First-principles data

Task: estimate the r2SCAN result for alpha-PbO2-type germanium dioxide [Pbcn].
Answer: bulk modulus 263 GPa
Experimentally, it has a bulk modulus of 256 GPa (powder, diamond-anvil X-ray diffraction).